- SrCaO4 (space group C2), Ba substituting for Ca, 1 in 9: HSE06 hybrid DFT computed widest band gap in the vicinity of the Fermi level 5.213 eV, computed electronic gap between occupied and empty levels 5.213 eV
- Pb3O4 (space group Pbam), Be substituting for Pb (site 2 of 2), 1 in 12: PBE0 computed widest band gap in the vicinity of the Fermi level 2.854 eV, computed electronic gap between occupied and empty levels 2.854 eV [expt.: undoped Pb3O4 (P42/mbc): band gap 2.1 eV (diffuse reflectance spectroscopy)]
- ordered Hf$_{0.6}$Ti$_{0.4}$S$_{0.4}$Se$_{1.6}$ (space group C2/m): r²SCANh computed widest band gap in the vicinity of the Fermi level 0.710 eV, computed electronic gap between occupied and empty levels 0.710 eV
- Cu1 La3 Se7 Sn1 (space group P6$_{3}$): DD-r²SCANH computed widest band gap in the vicinity of the Fermi level 2.356 eV, computed electronic gap between occupied and empty levels 2.356 eV
- ordered Mg$_{0.75}$Zn$_{0.25}$O (space group Imm2): HSE06 hybrid DFT computed widest band gap in the vicinity of the Fermi level 4.221 eV, computed electronic gap between occupied and empty levels 4.221 eV
- ordered GaP$_{0.75}$As$_{0.25}$ (space group I-42m), Ge$_{\mathrm{As}}$, substitution level 1/4: DFT (PBEsol) computed widest band gap in the vicinity of the Fermi level 1.078 eV, computed electronic gap between occupied and empty levels 0.000 eV [expt.: GaP0.75As0.25 (alloy, F-43m): band gap 2.12 eV (300 K, indirect, single-crystal epitaxial film, optical measurement)]
- I5 In1 Pb2 (space group Fmmm), neutral V$_{\mathrm{I}}$ (14-fold site), supercell of 32 atoms: HSE06 hybrid DFT computed widest band gap in the vicinity of the Fermi level 2.467 eV, computed electronic gap between occupied and empty levels 0.000 eV
- Cr3 K1 O8 (space group P-1), neutral V$_{\mathrm{Cr}}$ (6-fold site), supercell of 36 atoms: HISS computed widest band gap in the vicinity of the Fermi level 1.521 eV, computed electronic gap between occupied and empty levels 0.702 eV, net μ$_{spin}$ per cell 3 μB, largest local magnetic moment (spin contribution) 1.591 μB
- Ga1 In1 Se3 (space group C2/m), neutral Ga$_{\mathrm{In}}$, supercell of 30 atoms: HSE06+D3(BJ) computed widest band gap in the vicinity of the Fermi level 1.460 eV, computed electronic gap between occupied and empty levels 1.460 eV
- ordered Cd$_{0.75}$Hg$_{0.25}$S$_{0.75}$Te$_{0.25}$ (space group Pmm2): OFR2 computed widest band gap in the vicinity of the Fermi level 0.202 eV, computed electronic gap between occupied and empty levels 0.202 eV
- Al2 La1 Lu1 O6 (space group Imm2), neutral V$_{\mathrm{La}}$, supercell of 40 atoms: DFT (PBEsol) computed widest band gap in the vicinity of the Fermi level 4.669 eV, computed electronic gap between occupied and empty levels 0.000 eV
- ordered Sn$_{0.2}$Si$_{0.8}$ (space group Imm2), Pb$_{\mathrm{Sn}}$, substitution level 1/10: HSE06 hybrid DFT computed widest band gap in the vicinity of the Fermi level 0.492 eV, computed electronic gap between occupied and empty levels 0.492 eV
- Hf1 S8 Sn1 Zr2 (space group P3m1), Br$_{\mathrm{S}}$ (site 1 of 8), substitution level 1/24: HSE06+D3(BJ) (remark: doubtful) computed widest band gap in the vicinity of the Fermi level 1.335 eV, net μ$_{spin}$ per cell 0.500 μB, largest local magnetic moment (spin contribution) 0.056 μB
- copper zinc tin sulfide (space group P-42c), neutral Zn$_{\mathrm{i}}$, supercell of 32 atoms: HSE06 hybrid DFT computed widest band gap in the vicinity of the Fermi level 0.671 eV, computed electronic gap between occupied and empty levels 0.671 eV
- MgY2O4 (space group Imma): optB86b-vdW computed widest band gap in the vicinity of the Fermi level 3.650 eV, computed electronic gap between occupied and empty levels 3.650 eV
- 1T-titanium(IV) sulfide: vdW-DF2 computed widest band gap in the vicinity of the Fermi level 0.200 eV, computed electronic gap between occupied and empty levels 0.200 eV [expt.: band gap 0.17 eV (1T)]
- As5 B1 Ga2 In2 (space group I-4m2), P$_{\mathrm{As}}$ (next to 4 Ga), substitution level 1/25: HSE06 hybrid DFT computed widest band gap in the vicinity of the Fermi level 0.632 eV, computed electronic gap between occupied and empty levels 0.632 eV
- Ga3Al4P2As5 (space group R3m): HSE06 hybrid DFT computed widest band gap in the vicinity of the Fermi level 1.723 eV, computed electronic gap between occupied and empty levels 1.723 eV
- Sr2CoTaO6 (space group Fm-3m): HISS computed widest band gap in the vicinity of the Fermi level 4.863 eV
- La4Ti3O12 (space group R-3), Ba substituting for La (6-fold site), 1 in 12: HSE06 hybrid DFT (remark: doubtful: the k-mesh, or the interpolation on it, may be too coarse) computed widest band gap in the vicinity of the Fermi level 4.639 eV [expt.: undoped La4Ti3O12 (R-3): band gap 3.9 eV (powder, diffuse reflectance)]
- Ruddlesden-Popper strontium orthotitanate (space group I4/mmm), H$_{\mathrm{O}}$ (next to 1 Ti), substitution level 1/20: DFT (PBEsol) computed widest band gap in the vicinity of the Fermi level 2.390 eV, computed electronic gap between occupied and empty levels 0.000 eV [expt.: undoped Sr2TiO4 (I4/mmm): band gap 3.5 eV (powder, UV-Vis against BaSO4)]
- As2 Ga3 In3 P4 (space group Pmm2), neutral V$_{\mathrm{In}}$ (next to 4 P), supercell of 24 atoms: DFT (PBEsol) (remark: doubtful: the moment doesn't fit the electron count, so bands are partly filled on this k-mesh) computed widest band gap in the vicinity of the Fermi level 0.364 eV, computed electronic gap between occupied and empty levels 0.000 eV
- Cl12 Co1 Sc7 (space group R-3), Zr$_{\mathrm{Sc}}$ (next to 5 Cl and 1 Co), substitution level 1/14: HSE06 hybrid DFT computed widest band gap in the vicinity of the Fermi level 0.781 eV, computed electronic gap between occupied and empty levels 0.781 eV, net μ$_{spin}$ per cell 1 μB, largest local magnetic moment (spin contribution) 0.511 μB
- gallium sesquisulfide, Co$_{\mathrm{Ga}}$ (6-fold site) in a sheet, substitution level 1/16: HISS computed widest band gap in the vicinity of the Fermi level 3.216 eV, computed electronic gap between occupied and empty levels 3.216 eV
- strontium pyrovanadate (space group C2/m), Ti$_{\mathrm{V}}$, substitution level 1/6: HSE06 hybrid DFT computed widest band gap in the vicinity of the Fermi level 3.108 eV, computed electronic gap between occupied and empty levels 1.831 eV, net μ$_{spin}$ per cell 1 μB, largest local magnetic moment (spin contribution) 0.480 μB [expt.: undoped Sr2V2O7 (P-1): band gap 2.97 eV (powder, UV-visible absorption edge)]
- Rb2KNbO4 (space group I-42m), neutral K vacancy, 40-atom cell: optB88-vdW computed widest band gap in the vicinity of the Fermi level 3.472 eV, computed electronic gap between occupied and empty levels 0.000 eV
- 24R-silicon carbide, Pd$_{\mathrm{Si}}$ (site 6 of 8), 3.12% Pd-doped: HSE06 hybrid DFT (remark: doubtful) computed widest band gap in the vicinity of the Fermi level 0.599 eV [expt.: undoped SiC (24-layer polytype, R3m): band gap 2.73 eV (optical)]
- Ca2 I1 N1 (space group P6$_{3}$/mmc): HSE06 hybrid DFT computed widest band gap in the vicinity of the Fermi level 3.438 eV, computed electronic gap between occupied and empty levels 3.438 eV
- F5 Li2 Mn1 (space group P-1), O$_{\mathrm{F}}$ (next to 2 Li and 2 Mn), substitution level 1/20: HSE12 computed widest band gap in the vicinity of the Fermi level 4.255 eV, computed electronic gap between occupied and empty levels 4.255 eV, net μ$_{spin}$ per cell 1 μB, largest local magnetic moment (spin contribution) 3.483 μB
- Al1 As6 In5 (space group R3), neutral Al$_{\mathrm{In}}$ (site 1 of 3), supercell of 24 atoms: HSE06 hybrid DFT computed widest band gap in the vicinity of the Fermi level 0.848 eV, computed electronic gap between occupied and empty levels 0.848 eV
- Mg2 Mn1 O3 (space group C2/m), Ca$_{\mathrm{Mg}}$, substitution level 1/8: DFT (PBEsol) computed widest band gap in the vicinity of the Fermi level 0.985 eV, computed electronic gap between occupied and empty levels 0.985 eV
- SiCl2 (space group Pnma), P substituting for Si, 1 in 8: rVV10 (remark: doubtful) computed widest band gap in the vicinity of the Fermi level 0.575 eV